Simulation summary

Hf2TaNbC4 (space group Imm2)
functional: PBE
volume: 11.8 Å³ per atom

VWMoSi6 (space group Fmm2)
functional: PBE
volume: 13.4 Å³ per atom

HfSiO₄ (space group Cmmm, no. 65)
functional: PBE
volume: 10.4 Å³ per atom
experiment: HfSiO4 (I41/amd): volume = 10.73 Å³/atom (diffraction)

Sr₂TiSnO₆ (space group C2/m, no. 12)
functional: SevenNet-l3i5 (machine-learned potential)
volume: 13.0 Å³ per atom

Cs₂SnCdI₆ (space group P4/m, no. 83), under biaxial strain of -0.75% in the (100) plane
functional: PBE
volume: 45.9 Å³ per atom

Mn₂ZnS₃ (space group Immm, no. 71), uniaxial strain ε = +4.5% along [001]
functional: PBEsol
remark: not the ground state
volume: 15.9 Å³ per atom

L10 PdAu
functional: r2SCAN
volume: 16.2 Å³ per atom

Cu₂O (space group Pn3̄m, no. 224), uniaxial strain ε = +1.5% along [111]
functional: PBEsol
volume: 12.8 Å³ per atom
experiment: unstrained Cu2O (Pn-3m): volume = 12.96 Å³/atom (diffraction)

InAlAs₂ (space group P6̄m2, no. 187)
functional: PW91
volume: 26.1 Å³ per atom

rhombohedral AgTaO₃ (space group R3c, no. 161)
functional: PBEsol
volume: 12.0 Å³ per atom
experiment: volume = 12.10 Å³/atom (diffraction)

NiAs-type MoN, uniaxial strain ε = -1.2% along [0001]
functional: PBE
volume: 10.0 Å³ per atom
experiment: unstrained MoN (P63mc): volume = 10.01 Å³/atom (diffraction)

Se₃Cl₂ (space group P2₁/c, no. 14), uniaxial strain ε = -1.2% along [100]
functional: PBE+D3(BJ)
volume: 25.5 Å³ per atom

WNbAl₁₀ (space group P312, no. 149), uniaxial strain ε = -1% along [0001]
functional: PET-OMat-S (machine-learned potential)
volume: 15.7 Å³ per atom

WReS₂Te₂ (space group P3m1, no. 156)
functional: PBE+D3(BJ)
volume: 20.1 Å³ per atom

hcp Rh (space group P6₃/mmc, no. 194)
functional: LDA
volume: 13.3 Å³ per atom
experiment: Rh (Fm-3m): volume = 13.75 Å³/atom (diffraction)

WMoSe₄ (space group P6̄m2, no. 187)
functional: PET-OMAD-S+D3(BJ) (machine-learned potential)
volume: 18.8 Å³ per atom

Nb4TaN5 (space group P-6m2)
functional: PBEsol
volume: 10.6 Å³ per atom

MgZn6O7 (space group R3m)
functional: rigid-ion Morse (force field)
volume: 11.7 Å³ per atom

IrO₂ (space group P4₂/mnm, no. 136)
functional: r2SCAN
volume: 10.6 Å³ per atom
experiment: volume = 10.68 Å³/atom (diffraction)

Ni4SiGeO8 (space group F-43m), -4.5% biaxial strain in the (001) plane
functional: CHGNet 0.3.0 (machine-learned potential)
volume: 9.6 Å³ per atom

Cu₂NiO₄ (space group Imma, no. 74), under biaxial strain of -0.5% in the (001) plane
functional: PBE
volume: 10.1 Å³ per atom

TiSi3O8 (space group P3)
functional: CHGNet 0.3.0 (machine-learned potential)
volume: 18.0 Å³ per atom

Nb₅Si₃ (space group P6₃/mcm, no. 193)
functional: PET-OMAD-S (machine-learned potential)
volume: 16.0 Å³ per atom
experiment: Nb5Si3 (I4/mcm): volume = 15.91 Å³/atom (diffraction)

ZrMoSe₃Te (space group P3m1, no. 156), under biaxial strain of -1.6% in the (0001) plane
functional: r²SCAN+rVV10
volume: 23.6 Å³ per atom